First-principles data

When GaAl3As3Sb [Cm] is calculated with SevenNet-l3i5 (machine-learned potential), the mean atomic volume is 25.2 Å³/atom.
We ran HSE on Mo2SiP [Pmn21] and found that its mean atomic volume is 14.4 Å³/atom.
We ran PET-OMAD-S (machine-learned potential) on Pb3Sn2SeTe4 [I4mm] (+2.4% uniaxial strain along [100]) and found that its mean atomic volume is 31.7 Å³/atom.
When LuGe2NbO8 [I-4] is calculated with r²SCAN, the mean atomic volume is 10.4 Å³/atom.
When ordered Cs0.5K0.5SbS0.5Se1.5 [P1] is calculated with HSE, the mean atomic volume is 38.0 Å³/atom.
When Ba2IrO3 [Immm] is calculated with vdW-DF-cx, the mean atomic volume is 17.1 Å³/atom.
When Ca2Cd3Se4Te [Cm] (+2.25% uniaxial strain along [100]) is calculated with HSE, the mean atomic volume is 25.8 Å³/atom.
When LaRu2Si2N [I4/mmm] is calculated with HSE, the mean atomic volume is 15.8 Å³/atom.
We ran HISS on Zn3GaAlSe6 [R3m] and found that its mean atomic volume is 22.5 Å³/atom.
We ran r²SCAN on MgAuP [P4/nmm] and found that its mean atomic volume is 17.8 Å³/atom.
We ran DFT-LDA on ordered Mg0.5Zn0.5Se [P-4m2] and found that its mean atomic volume is 24.0 Å³/atom.
We ran N12 on ordered Ga0.2Al0.8N [Imm2] and found that its mean atomic volume is 10.3 Å³/atom.
We ran DFT-LDA on ordered BaZr0.5Ti0.5O3 [Fm-3m] and found that its mean atomic volume is 13.2 Å³/atom.
When CdZn2SeTe2 [P2] (-1.2% uniaxial strain along [010]) is calculated with SCAN+rVV10, the mean atomic volume is 25.1 Å³/atom.
We ran PET-MAD-S 1.6+D3(BJ) (machine-learned potential) on BaGaBO3F2 [P63/m] and found that its mean atomic volume is 12.2 Å³/atom. Experiment gives it a volume of 12.54 Å³/atom (diffraction).
When CuAgCdSiS2Te2 [C2] is calculated with DFT-LDA, the mean atomic volume is 23.7 Å³/atom.
We ran r²SCAN on TaW2Nb2 [I4/mmm] and found that its mean atomic volume is 17.0 Å³/atom.
When Mg4TeS3 [Cm] is calculated with PET-MAD-S 1.6 (machine-learned potential), the mean atomic volume is 25.2 Å³/atom.
When SrLaAgS3 [C2/m] is calculated with r²SCAN, the mean atomic volume is 25.2 Å³/atom.
When Bi4Se3O4 [Amm2] is calculated with r²SCAN, the mean atomic volume is 19.8 Å³/atom.
When SrScZn4 [Pmmm] is calculated with SOGGA11, the mean atomic volume is 22.7 Å³/atom.
We ran optB88-vdW on anti-CdI2-type tungsten hemicarbide and found that its mean atomic volume is 12.6 Å³/atom.
We ran GGA-PBEsol on Cs3KAg2As2 [Pm] and found that its mean atomic volume is 33.8 Å³/atom.
We ran DFT-LDA on La2Pt [I4/mcm] and found that its mean atomic volume is 27.1 Å³/atom.